HfO9Pb3Ti2 in P4mm, no. 99 | DFT (PBE) | theoretical minimum direct energy gap: 2.802 eV
AlLaO3 in I4/mcm, no. 140 | WC | theoretical minimum direct energy gap: 3.580 eV [observed: AlLaO3 (R-3c): band gap = 5.6 eV (single crystal, optical measurement)]
ZnSnPAs in I212121 | mBJ | theoretical minimum direct energy gap: 0.975 eV
Bi2O2Se in I4/mmm | PBE0@PBE | theoretical minimum direct energy gap: 2.871 eV
AlBa2O6Ta in Fm-3m, no. 225, input cell with Fm-3m symmetry | DFT (PBEsol) | theoretical minimum direct energy gap: 3.653 eV
OsSb2 in Pnnm, +1% uniaxial strain along [100] | HSE06@PBE | theoretical minimum direct energy gap: 1.223 eV
rutile O2Sn, +0.75% shear deformation between [100] and [001] | HSE06@PBE | theoretical minimum direct energy gap: 2.378 eV [observed: unstrained O2Sn (P42/mnm): band gap = 3.6 eV (bulk)]
N2SiZn in P3m1, no. 156, uniaxial [1-100] strain of +1.6%, laterally clamped | DFT (r2SCAN) | theoretical minimum direct energy gap: 0.999 eV
matlockite (ClFPb) in P4/nmm, no. 129 | GW (G0W0@LDA) | theoretical minimum direct energy gap: 5.527 eV [observed: band gap = 5.2 eV (single crystal, reflection spectroscopy)]
La4O9Y2 in C2/m, no. 12, -2.25% biaxial strain parallel to (001), zero out-of-plane strain | DFT (r2SCAN) | theoretical minimum direct energy gap: 4.409 eV
ordered Ba0.5Ca0.5HfO3 in P4/mmm, no. 123, using the BaCaTi2O6 cell parameters | DFT-LDA | theoretical minimum direct energy gap: 3.566 eV
ordered SrHf0.5Zr0.5O3 in P4/mmm, no. 123 | rSCAN | theoretical minimum direct energy gap: 4.334 eV
ordered ZnS0.5Se0.5 in P3m1, no. 156, -1% (0001) biaxial strain | DFT (r2SCAN) | theoretical minimum direct energy gap: 2.127 eV
Ta3VO10 in Pm, +2% uniaxial strain along [100] | DFT (r2SCAN) | theoretical minimum direct energy gap: 1.907 eV
ordered W0.5Mo0.5Te2, two-dimensional crystal | DFT (r2SCAN) | theoretical minimum direct energy gap: 1.112 eV
ordered In0.75Ga0.25Se, two-dimensional crystal, +2% in-plane biaxial strain | DFT (PBEsol) | theoretical minimum direct energy gap: 1.408 eV
ordered AlSe0.5S0.5 in P-6m2, no. 187 | DFT-LDA | theoretical minimum direct energy gap: 2.213 eV
BiS3Sb, two-dimensional crystal | HSE06@PBE | theoretical minimum direct energy gap: 1.683 eV
AlNbO4 in Imm2, no. 44, +2% (001) biaxial strain | DFT-LDA | theoretical minimum direct energy gap: 3.615 eV
CdLaYO4 in I4mm | revPBE | theoretical minimum direct energy gap: 2.110 eV
As2BGa in R3m, no. 160 | HSE06@PBE | theoretical minimum direct energy gap: 0.889 eV
orthorhombic GeN2Zn, -0.5% (001) biaxial strain | PBE0@PBE | theoretical minimum direct energy gap: 3.646 eV [observed: unstrained GeN2Zn (Pna21): band gap = 3.3 eV (approximate value)]
CCaO3 in Pnma, no. 62, +0.8% (001) biaxial strain | HSE06@PBE | theoretical minimum direct energy gap: 7.040 eV
Pb3Ti2SnO9 in P4mm, -1% biaxial strain in the (100) plane | DFT (PBE) | theoretical minimum direct energy gap: 1.919 eV
Pb2SnSeTe2 in Cm, -2.25% biaxial strain in the (100) plane, other dimensions held | DFT (r2SCAN) | theoretical minimum direct energy gap: 0.462 eV
ordered Hf0.25Zr0.75O2 in Pmm2, no. 25 | GLLB-SC | theoretical minimum direct energy gap: 7.348 eV
ordered GaP0.4As0.6 in R3m, no. 160, under uniaxial strain of +0.75% in the [11-20] direction | DFT (PBEsol) | theoretical minimum direct energy gap: 0.780 eV [observed: unstrained GaP0.4As0.6 (alloy, F-43m): band gap = 1.91 eV (300 K)]
wurtzite OZn | GW (G0W0@PBE) | theoretical minimum direct energy gap: 2.015 eV [observed: band gap = 3.2 eV (bulk)]
AlGaNP in Pmm2, no. 25, under uniaxial strain of +1.5% in the [100] direction | LAK | theoretical minimum direct energy gap: 0.415 eV
Cd3SeTe2 in P3m1, no. 156, P3m1 ordering, 17% unlike pairs | HSE06@PBE | theoretical minimum direct energy gap: 1.047 eV
c-O2Zr, at p = 4 GPa | DFT (PBE) | theoretical minimum direct energy gap: 3.805 eV [observed: O2Zr (monoclinic, P21/c) at ambient pressure: smallest direct gap = 5.3 eV (electron energy loss spectroscopy)]
Li2O6TiW in Pmm2, no. 25 | DFT (PBEsol) | theoretical minimum direct energy gap: 1.923 eV